DFT results

HSE06 run on RbTl(SO4)2 (space group No. 155) finished: calculated least direct gap = 3.92 eV
HSE06 run on Cu5ScS4 (space group P2/m) finished: calculated least direct gap = 1.87 eV
r²SCAN run on EuB2O3F2 (space group No. 157) finished: calculated least direct gap = 2.38 eV
HSE06 run on Rb2CdGeSe4 (space group I-42m) finished: calculated least direct gap = 3.02 eV
HSE06 run on NaYCu2O4 (space group No. 65) finished: calculated least direct gap = 3.06 eV
HSE06 run on AgInSn2S6 (space group P-31m) finished: calculated least direct gap = 1.80 eV, density = 4.64 g/cm³, energy above competing phases = 58 meV/atom
HSE06 run on Cu2CoI4 (space group I-42m) finished: calculated least direct gap = 2.65 eV, density = 5.06 g/cm³
HSE06 run on Na2LaBiTe4 (space group No. 5) finished: calculated least direct gap = 1.39 eV
r2SCANh run on cubic Li2S finished: calculated least direct gap = 5.55 eV, density = 1.66 g/cm³, energy above competing phases = -798 meV/atom [lab value: density = 1.66 g/cm³]
HSE06 run on RbLi2YSb2 (space group P-3m1) finished: calculated least direct gap = 1.62 eV
HSE06+D3 run on TlNdSe2 (space group No. 166) (remark: 4f levels left out) finished: calculated least direct gap = 2.39 eV
HSE06 run on AgTe2I (space group No. 5) finished: calculated least direct gap = 1.43 eV
HSE06 run on AgGaSiSe4 (space group No. 7) finished: calculated least direct gap = 2.77 eV
r²SCAN run on hexagonal Na3P (space group No. 194) finished: calculated least direct gap = 0.98 eV
HSE06 run on KLaSiS4 (space group No. 4) finished: calculated least direct gap = 3.83 eV
r2SCAN+U+rVV10 run on MnPO4 (space group No. 15) finished: calculated least direct gap = 2.43 eV
HSE06 run on WICl (space group No. 2) finished: calculated least direct gap = 2.72 eV
HSE06 run on FePO4 (space group C2) finished: calculated least direct gap = 4.33 eV
r²SCAN run on NaSnAs (space group No. 186) finished: calculated least direct gap = 1.08 eV [lab value: smallest direct gap = 0.76 eV (powder, diffuse reflectance)]
r2SCAN+U run on VF4 (space group No. 14) finished: calculated least direct gap = 2.16 eV
HSE06 run on CrB2O3F2 (space group No. 36) finished: calculated least direct gap = 4.37 eV
HSE06 run on Na2BaO2 (space group No. 122) finished: calculated least direct gap = 3.32 eV, density = 3.91 g/cm³, energy above competing phases = 57 meV/atom
HSE06 run on Tl2AgBSe4 (space group No. 2) finished: calculated least direct gap = 1.85 eV
HSE06 run on NaTlS2 (space group No. 33) finished: calculated least direct gap = 2.07 eV
HSE06 run on cinnabar (HgS) finished: calculated least direct gap = 2.40 eV [lab value: band gap = 2.0 eV (red form)]
HSE06 run on RbKGe2Cl6 (space group No. 146) finished: calculated least direct gap = 4.04 eV
r2SCAN+U run on BeCl2 (space group No. 122) finished: calculated least direct gap = 7.12 eV
r²SCAN run on LuCu5S4 (space group No. 6) finished: calculated least direct gap = 1.13 eV
r2SCAN+U run on MgMnF4 (space group P21/c) finished: calculated least direct gap = 4.45 eV
HSE06 run on Cs2MgF4 (space group I4/mmm) finished: calculated least direct gap = 8.76 eV
HSE06 run on SrTiO3 (space group No. 167) finished: calculated least direct gap = 3.40 eV, density = 5.16 g/cm³, energy above competing phases = -35 meV/atom [lab value: SrTiO3 (Pm-3m): density = 5.117 g/cm³ (single crystal); SrTiO3 (cubic perovskite): smallest direct gap = 3.75 eV (Γ-Γ)]
HSE06 run on BaMg5Bi4 (space group No. 164) finished: calculated least direct gap = 0.61 eV